First-principles data

Li₇MgCu₄Ge₃Si (space group P4̄2m, tetragonal); r2SCAN+rVV10; optical transmission window width above the lowest-energy plasmon: 0.46 eV; hyperbolic bandwidth: 0.00 eV; CIELAB chroma C*ab: 55; L* value: 47; redness (a*): 48; b*: -26
KNbO₂ (space group P6₃/mmc, hexagonal), temperature: 300; DFT-r2SCAN; r2SCAN BTE lattice thermal conductivity along c at 300 K: 10.09 W/(m K)
columbite MnNb₂O₆; r2SCAN+U; shear modulus: 64 GPa; elastic modulus: 169 GPa
MgZnTe2 (space group Pna21), temperature: 300; DFT-HSE06; HSE06 lattice thermal conductivity κ_lat in the c direction at 300 K from the phonon Boltzmann equation: 11.50 W/(m K); increase in lattice thermal conductivity on isotopic purification at 300 K (HSE06): 2.8 %
HfTi₂GeO₈ (space group C2, monoclinic); DFT-r2SCAN; shear modulus: 64 GPa; elastic modulus: 173 GPa
FeCoAs₂ (space group Pmn2₁, orthorhombic), double counting: fixed, bands: r2scan, kelvin: 600, wavelength: 5000; r2SCAN+DMFT at 600 K with no U on the anions and a fixed double counting, paramagnetic, from the conductivity under 0.5 eV; DMFT plasma frequency from the optical conductivity below 0.5 eV: 2.68 eV
BiCoSe (space group P213), (211) surface, no spin; r2SCAN+rVV10 (remark: may be polar); surface energy γ: 1.08 J m-2
rutile VO2 (space group P42/mnm); Meep, on r2SCAN; wire-grid polarisation extinction ratio for 365 nm light: 15.2 dB; wire-grid polarizer transmittance at 365 nm: 74 %
Ni₄SiB (space group Pnma, orthorhombic), (100) facet, spin polarization neglected; DFT-r2SCAN; surface energy γ: 2.40 J m-2
ScV₃O₉ (space group C2/c, monoclinic), (101) facet; r2SCAN+rVV10; surface energy γ: 0.94 J m-2
Pb4La4Ti7O24 (space group P3); r2SCANh, of the electrons alone, at long wavelengths; n: 2.429; Δn: 0.137
Be₃GePN₅ (space group P1, triclinic); evGW0; calculated electronic band gap: 5.65 eV
K₂NaNi₃H₉ (space group R3̄m, rhombohedral); Boltzmann equation in r2SCAN; fraction of the phonon thermal conductivity carried by interband tunneling at 300 K (r2SCAN BTE): 2.00 %; mean relative spectral width of the phonon modes at 300 K from Boltzmann transport theory at the r²SCAN level: 1.70 %
Li₃ScTi₄Co₂Ni₃Ge₅ (space group P1, triclinic); r2SCAN+rVV10; net magnetization: 0.00 Bohr magnetons per atom
Ga2Se5 (space group P21212), bands: hse06, direction: fastest, kelvin: 300, field: 100, length: 50; ensemble Monte Carlo (on r2SCAN's valleys corrected by HSE06); peak electron drift velocity: 0.54 10⁷ cm/s; field strength at which the electron drift velocity rises to 90% of its maximum: 95 kV/cm; (v_peak − vd(2E_peak))/v_peak for electrons: 15 %; drift velocity of electrons in an electric field of 100 kV/cm: 0.50 10⁷ cm/s; average carrier energy for electrons under a 100 kV/cm applied field: 0.107 eV; electron v_avg from x = 0 to 50 nm under an applied field of 100 kV/cm: 0.51 10⁷ cm/s
Ba₇LaSi₁₆ (space group P3̄m1, trigonal); r2SCAN+rVV10; hyperbolic bandwidth: 0.00 eV; CIELAB chroma C*ab: 2; L* value: 71; redness (a*): 0.00; b*: 2; minimum plasma energy over polarizations: 2.57 eV
MnTcO3 (space group Pnma); r2SCAN+U; crystal density: 6.21 g cm⁻³; energy relative to competing phases: 11 meV atom⁻¹
Na₂MgIn₃Te₆ (space group R3̄m, rhombohedral); r2SCAN+rVV10; B0: 35 GPa
HgZnSnS₄ (space group I4̄, tetragonal); r2SCAN+rVV10; crystal density: 5.09 g cm⁻³; energy relative to competing phases: 55 meV atom⁻¹; atomisation energy per atom: 3.11 eV atom⁻¹
CO2 (space group I-42d); r2SCAN, harmonic; r2SCAN-calculated lowest optical vibrational frequency at Γ (minus sign for imaginary modes): 359 1/cm; largest vibrational wavenumber at the Brillouin-zone centre (r2SCAN, LO shift omitted): 1111 1/cm; DFT (r2SCAN) frequency of the lowest-lying period-doubling lattice mode (imaginary taken as negative): 175 1/cm; wavenumber of the largest imaginary mode at the r²SCAN level (written as negative, 0 if absent): 0 1/cm; maximum phonon frequency (r2SCAN): 1279 1/cm; ⟨ωph⟩ (r2SCAN): 739 1/cm; vs experimental value: CO2 (alpha-CO2 (cubic), Pa-3): highest zone-centre phonon = 2344 cm⁻¹ (film, 65 K, infrared transmission spectroscopy)
KCuS₂ (space group P4/mbm, tetragonal); DFT-r2SCAN; B0: 31 GPa
SnICl (space group Pmn2₁, orthorhombic); DFT-HSE06; calculated smallest direct gap: 2.93 eV; calculated E_gap with SO coupling: 2.60 eV
Fe₃Rh₂Ir₃ (space group P4/mmm, tetragonal), (001) facet; DFT-r2SCAN; surface energy γ: 2.67 J m-2
Cu₂CdGeSe₂S₂ (space group C2, monoclinic); DFT-r2SCAN; heat of formation: -0.47 eV atom⁻¹